Compound & Space group & System & lab value & Method & Remark & Result \\
\hline
CuAgWS$_{4}$ & I222, #23 & - & - & rVV10 & - & mean electron mass 1.50 electron masses \\
NiB & Cmcm & - & - & HSEsol & - & density of states within about 0.2 eV of the Fermi level 0.187 states/eV per atom; mean Fermi velocity 6.855 10⁵ m/s \\
Rb2KTeH & P4/mmm & - & - & WC & - & elastic Debye temperature 185.3 K \\
Mn$_{3}$HgTe$_{4}$ & Pm, #6 & - & - & r2SCAN & not the ground state & largest spin moment on one atom 4.623 μB \\
ordered Mg$_{0.4}$Zn$_{0.6}$Te & I$\bar{4}$m2, #119 & +1.5% [110] uniaxial strain, lateral dimensions fixed & - & HSE06 & - & calculated band gap 2.39 eV \\
RbIn2 & Imma & - & - & PBEsol & - & density of states within about 0.2 eV of the Fermi level 0.659 states/eV per atom; shear modulus (Hill average) 11.04 GPa; Young's modulus (Hill average) 28.47 GPa; Poisson's ratio (Hill average) 0.290; longitudinal speed of sound in a polycrystal 2.646 km/s; transverse speed of sound in a polycrystal 1.440 km/s \\
ordered Cd$_{0.25}$Zn$_{0.75}$O & P$\bar{4}$m2, #115 & - & - & PBEsol & - & mean electron mass 0.08 electron masses \\
LaCoAs & I4$_{1}$md, #109 & - & - & SCAN+rVV10 & - & calculated band gap 0.00 eV \\
ordered In$_{0.4}$Al$_{0.6}$N & R$\bar{3}$m, #166 & uniaxial strain ε = +1% along [11$\bar{2}$0] & - & PBEsol & - & lowest optical phonon at the zone centre (negative if imaginary) 87.38 cm⁻¹; mean lattice thermal conductivity at 300 K 10.21 W/(m K); lattice thermal conductivity across the c axis at 300 K 11.43 W/(m K); lattice thermal conductivity along the c axis at 300 K 7.766 W/(m K); mean lattice thermal conductivity at 300 K with a single isotope of each element 10.22 W/(m K) \\
Na$_{2}$GeBr$_{2}$Cl$_{2}$ & Cmmm, #65 & uniaxial strain ε = +3% along [010] & - & r2SCAN & without LO-TO splitting & top optical phonon 210 cm⁻¹ \\
Ba3GaO & Pm-3m & - & - & HSE06 & - & density of states within about 0.2 eV of the Fermi level 0.800 states/eV per atom \\
PtSi & P4/nmm & - & PtSi (Pnma): volume = 14.95 Å³/atom (diffraction) & LDA & - & volume 14.1 Å³ per atom \\